{"compound": "ordered Sn1.5Si1.5N4", "space_group": "Imm2, orthorhombic", "method": "DFT-PBEsol", "reciprocal of the direction-averaged inverse hole effective mass [m_0]": 0.744, "Hill-averaged shear modulus G_H [GPa]": 125.3, "Young's modulus E in the Hill approximation [GPa]": 316.8, "highest Γ-point phonon frequency of the simulation cell [cm^-1]": 880.9, "VRH Poisson's ratio": 0.264, "Vickers hardness predicted by an empirical model [GPa]": 18.92}
{"compound": "AgAlSiTe4", "space_group": "I-4", "method": "TASK", "remark": "doubtful", "reciprocal of the direction-averaged inverse hole effective mass [m_0]": 0.388}
{"compound": "cesium tellurite", "space_group": "P3, trigonal", "system": "antimony at the tellurium position, 1 of 6 replaced", "method": "DD-r²SCANH", "theoretical energy separation between the highest filled and lowest empty states [eV]": 3.790, "net spin magnetic moment per cell [Bohr magnetons]": 1, "largest on-site spin moment [Bohr magnetons]": 0.224}
{"compound": "HfInCuO4", "space_group": "Pmc2_1, orthorhombic", "system": "titanium at the hafnium position, 1 of 4 replaced", "method": "DFT-r2SCAN", "spin polarisation in the vicinity of the Fermi level [%]": -25.26, "largest on-site spin moment [Bohr magnetons]": 0.160}
{"compound": "W5As4", "space_group": "I4/m, tetragonal", "system": "(110) slab, 20.3-Å-thick slab", "method": "DFT-PBEsol", "density of states N(E) averaged over approximately E_F ± 0.2 eV [states/eV per atom]": 0.476}
{"compound": "Fr8Hg2AsP3", "space_group": "Pm", "method": "PET-MAD-S 1.6 (machine-learned potential)", "polycrystalline transverse sound velocity [km/s]": 1.043, "Debye temperature from elastic constants [K]": 97.10}
{"compound": "Co4Fe5", "space_group": "I4/mmm, tetragonal", "method": "MACE-MPA-0 (machine-learned potential)", "remark": "without LO-TO splitting", "highest optical phonon frequency at Γ [cm^-1]": 262}
{"compound": "OsCrKO6", "space_group": "P312, trigonal", "method": "HSEsol", "remark": "not the ground state", "largest on-site spin moment [Bohr magnetons]": 2.351}
{"compound": "InYI6", "system": "neutral iodine monovacancy in a sheet, 32-atom supercell", "method": "DFT-r2SCAN", "electron affinity [eV]": 4.8}
{"compound": "chalcopyrite AgInS2", "space_group": "I-42d", "system": "Zr substituting for In, 25% Zr", "method": "BLYP", "remark": "doubtful: the moment doesn't fit the electron count, so bands are partly filled on this k-mesh", "theoretical widest gap in the density of states around E_F [eV]": 0.850, "theoretical energy separation between the highest filled and lowest empty states [eV]": 0.000, "observed": "undoped AgInS2 (I-42d): band gap 1.87 eV (300 K)"}
{"compound": "HfPd2O6", "space_group": "P-31m", "method": "DFT-PBEsol", "volume [Å³ per atom]": 11}
{"compound": "Pt3PdCoNiSi6", "space_group": "Pm", "method": "PET-OMat-S (machine-learned potential)", "ΔH_f [eV atom⁻¹]": -0.5}